First-principles data

monoclinic Mn<sub>2</sub>SiGe [P2<sub>1</sub>] by r2SCAN meta-GGA => net magnetization 1.03 μ_B/atom [experiment: MnSi0.5Ge0.5 (alloy, B20 cubic chiral, P213): saturation moment per atom 0.5 μB (high-field magnetization)]
monoclinic CoNiCu [C2], -4.5% biaxial strain in the (010) plane by r2SCAN+rVV10 => net magnetization 0.80 μ_B/atom
ZrRuN2 [P4/mmm], on the lattice of ZrCrN2 by GGA-PBEsol => net magnetization 0.11 μ_B/atom
tetragonal MgMnTe<sub>2</sub> [P-4m2] by GGA-PBE => net magnetization 0.00 μ_B/atom
cubic Ni<sub>4</sub>MnGeO<sub>8</sub> [F-43m] by PBE+U => net magnetization 0.79 μ_B/atom
Mn4PbCr3O12 [Im-3] by PBE+U => net magnetization 1.20 μ_B/atom
monoclinic Ca<sub>3</sub>MnO<sub>4</sub> [C2/m], +1% biaxial strain in the (010) plane by GGA-PBEsol => net magnetization 0.62 μ_B/atom
tetragonal TiNbO<sub>4</sub> [I-4m2], at 2.5 GPa by GGA-PBEsol => net magnetization 0.09 μ_B/atom
Na2CoSnO4 [C2/m], -2% biaxial strain in the (001) plane by GGA-PBE => net magnetization 0.38 μ_B/atom
tetragonal LiMg<sub>6</sub>MnO<sub>8</sub> [P4/mmm], +1% biaxial strain in the (100) plane by GGA-PBEsol => net magnetization 0.25 μ_B/atom
hexagonal Y<sub>3</sub>Ni<sub>13</sub>B<sub>2</sub> [P6/mmm] by r2SCAN meta-GGA => net magnetization 0.10 μ_B/atom [experiment: Y3Ni13B2 (phase not stated): saturation moment per atom 0.0139 μB (5 K, in 5 T, weak ferromagnetism)]
rhombohedral Bi<sub>2</sub>MnFeO<sub>6</sub> [R3] by GGA-PBEsol => net magnetization 0.10 μ_B/atom